As measured, KCl (Fm-3m) has an ionisation energy of 8.72 eV (photoelectric threshold). PBE0@PBE gives the (001) surface plane of KCl (d_slab = 15.6 Å) a valence band maximum below the vacuum level of 7.67 eV.
r²SCAN gives W2V2S7Se (Pm, no. 6) (remark: doubtful) a density of electronic states g(E) within roughly 0.4 eV on either side of the Fermi level of 0.442 states/eV per atom.
r²SCAN predicts that the (100) surface plane of SnGeO4 (I-4m2, no. 119) (d_slab = 7.8 Å) has a CBM depth below vacuum of 4.90 eV.
GGA-PBEsol gives the neutral F interstitial in GaN (biaxial ε∥ = +1% on (0001), 36 atoms/cell) a largest displacement of a host atom of 0.118 Å.
In experiments on Na2TeO3 (P21/c), the volume is 14.67 Å³/atom (diffraction). GGA-PBEsol gives Na2TeO3 (P321) an atomic volume of 15.4 Å^3/atom.
GGA-PBE gives the (11-20) surface plane of B2AsSb (P3m1, no. 156) (d_slab = 5.3 Å) an average nearest-neighbour interatomic distance of 2.086 Å, a film thickness t from the outermost nuclear positions of 4.085 Å and a min. internuclear distance of 1.995 Å.
BLYP predicts that the neutral F interstitial in hexagonal LiIO3 (cell size N_atoms = 30) (remark: doubtful) has a net spin magnetization integrated over the cell of 0.118 Bohr magnetons and a maximum spin magnetic moment on a single atom of 0.063 Bohr magnetons.
PBE+D3(BJ) predicts that Cd2AsBr (R3m, no. 160) has a B0 of 29 GPa.
PBE0@PBE gives a neutral Y-on-In antisite defect in InY2N3 (I4/mmm, no. 139) (cell size N_atoms = 30) a computed largest spacing between adjacent energy levels near the Fermi level of 2.471 eV and a computed E_gap (HOMO-LUMO) of 2.471 eV.
SevenNet-l3i5 (machine-learned potential) gives LuSi2NbO8 (I-4m2, no. 119) an atomic volume of 11.1 Å^3/atom.
GGA-PBEsol gives a two-dimensional crystal of BiSbTe3 a CBM depth below vacuum of 4.39 eV.
r²SCAN gives the (11-20) surface plane of 3R-InCuO2 (d_slab = 8.4 Å) a valence band maximum below the vacuum level of 4.47 eV.
As measured, bulk NaSbTe2 (alloy, Fm-3m) has a band gap of 0.47 eV. DFT-LDA gives the (11-20) surface plane of NaSbTe2 (R-3m, no. 166) (d_slab = 4.4 Å) a computed energy gap of 1.26 eV.
GGA-PBEsol predicts that the (11-20) surface of CuPt-ordered Ga2PAs (R3m) (3.9 Å film) has a valence band maximum below the vacuum level of 5.39 eV.
PBE+D3(BJ) gives Pt2SnHfS8 (C2/m, no. 12) a formation enthalpy of -0.73 eV/atom.
PBE+D3(BJ) predicts that a two-dimensional crystal of Mo2ZrS6 (Cm, no. 8) (2-layer-thick film) has a computed energy gap of 0.00 eV.